Ag₅Cu in No. 65, biaxially strained by -1.5% in the (001) plane; SevenNet-l3i5 (machine-learned potential); volume per atom: 17.0 Å³ per atom
CuIn₂O₄ in No. 139; SevenNet-l3i5 (machine-learned potential); volume per atom: 11.9 Å³ per atom; vs experimental value: volume = 13.51 Å³/atom (diffraction)
CaRbCsH₄ in No. 63; AM05; volume per atom: 22.5 Å³ per atom
WTiCSi in No. 160; PBEsol; volume per atom: 12.8 Å³ per atom
Co₄NbTi in No. 51; PBEsol; volume per atom: 11.9 Å³ per atom
V₅MgO₁₂ in No. 5; MACE-MPA-0 (machine-learned potential); volume per atom: 14.3 Å³ per atom
ilmenite magnesium metastannate; r2SCAN; volume per atom: 11.3 Å³ per atom
Sn₂ZnRu₃ in No. 123, under an applied pressure of 9 GPa; MACE-MPA-0 (machine-learned potential); volume per atom: 15.1 Å³ per atom